First-principles data

Within PBEsol, Ga2In2As3Sb (space group No. 156) is found to have a lowest optical phonon at the zone centre (negative if imaginary) of 35.19 cm⁻¹.

AgTi7 (space group No. 225) was studied in LAK (remark: doubtful: the average over energy may be far from the value at the Fermi level itself, and can even change the other way), where its density of states within about 0.2 eV of the Fermi level equals 1.688 states/eV per atom.

CaB2Se4 (space group No. 87) (on the lattice of CaB2S4) was studied in MN15-L, where its mean electron mass equals 0.71 electron masses.

Within LAK, BiSbO4 (space group No. 141) (on the lattice of BiVO4) is found to have a hole mass (harmonic mean over directions) of 0.774 m_e.

Within HSE06, MnSn2TaO8 (space group No. 71) is found to have a largest spin moment on one atom of 3.531 μB.

B1 InN (-2.4% biaxial strain in the (001) plane, other dimensions held) was studied in PBEsol (remark: without LO-TO splitting), where its top optical phonon equals 356 cm⁻¹. Measurements on InN (F-43m) find a highest zone-centre phonon of 457 cm⁻¹ (film, Raman scattering).

Within r2SCAN, Ba3Ag3Cd2InGe6 (space group No. 22) is found to have a lattice constant a of 6.568 Å, a lattice constant b of 11.21 Å, a lattice constant c of 19.66 Å, a density of 6.934 g/cm³, a mean distance to the nearest neighbour of 2.826 Å and a shortest distance from In to its first shell of neighbours of 2.788 Å.

PbHg3SSe3 (space group P3m1) (-3% biaxial strain in the (0001) plane) was studied in HSE06, where its volume equals 30 Å³ per atom.

Fe2Co2Al3Si (space group No. 123) (+2% uniaxial strain along [001], other dimensions held) was studied in PBEsol+DMFT, where its largest lasting moment of a d shell in the paramagnet equals 0.477 μB, its largest instantaneous moment of a d shell equals 1.682 μB and its mass enhancement of the quasiparticles equals 1.579.

Within BEEF-vdW, Cd3Hg2S5 (space group Imm2) is found to have a mean electron mass of 0.06 electron masses.

FeBi2F8 (space group No. 12) (+0.5% biaxial strain in the (001) plane) was studied in HSE06, where its volume equals 15 Å³ per atom.

ZnN6 (space group No. 5) (+2.4% biaxial strain in the (010) plane) was studied in HSE06, where its calculated smallest direct gap equals 5.090 eV, its hole mass (harmonic mean over directions) equals 1.945 m_e, its energy relative to the unstrained cell equals 0.901 meV/atom and its mean in-plane stress, positive in tension equals 0.643 GPa.

Within HISS, Ba4Co (space group No. 221) is found to have a volume of 48 Å³ per atom.

Within PBEsol, Ag7Cu (space group Fm-3m) is found to have a volume of 16 Å³ per atom.

Within MACE-MPA-0 (machine-learned potential), CrFe3Se4 (space group No. 215) (remark: without LO-TO splitting) is found to have a top optical phonon of 217 cm⁻¹.

Within r2SCAN50, Cs2InCrI6 (space group No. 225) (remark: not the ground state) is found to have a largest spin moment on one atom of 3.412 μB.

Within HSE06+BSE, SNF3 (space group No. 62) is found to have a binding energy of the lowest direct exciton of 3.373 eV, an energy of the lowest bright exciton of 3.021 eV and a refractive index at 589 nm with excitons of 1.587.

InTe (space group No. 225) (-2% uniaxial strain along [110]) was studied in r2SCAN, where its reflectance at 589 nm equals 43.38 %, its refractive index at 589 nm equals 4.308, its extinction coefficient at 589 nm equals 1.503, its refractive index at 193 nm equals 1.250 and its extinction coefficient at 193 nm equals 1.469.

Within r2SCAN, RbPaF6 (space group No. 67) (at 5 GPa) is found to have a calculated band gap of 4.5 eV.

Hf4C2AsS (space group No. 187) (+1% uniaxial strain along [0001], other dimensions held) was studied in r2SCAN, where its mean distance to the nearest neighbour equals 2.406 Å, its shortest distance from C to its first shell of neighbours equals 2.297 Å and its longest distance from C to its first shell of neighbours equals 2.322 Å.

Within HSE06, AuRhO2 (space group No. 166) (+1.8% shear strain between [1-100] and [0001]) is found to have a mean distance to the nearest neighbour of 2.043 Å, a shortest distance from Au to its first shell of neighbours of 2.057 Å and a longest distance from Au to its first shell of neighbours of 2.057 Å.

Within PBEsol, KTiTe2 (space group No. 160) (on the lattice of KZrTe2) is found to have an elastic constant C12 of 13.08 GPa, an elastic constant C13 of 16.29 GPa, an elastic constant C33 of 56.33 GPa, an elastic constant C44 of 15.99 GPa, a largest spin moment on one atom of 0.896 μB and a Poisson's ratio (Hill average) of 0.240.

Within PBEsol, ZrCuAl (space group Imma) is found to have a net moment of 0.2 μB per atom.

Mo2O2ICl7 (space group No. 1) (-0.75% biaxial strain in the (100) plane) was studied in r2SCAN+rVV10, where its mean electron mass equals 1.38 electron masses.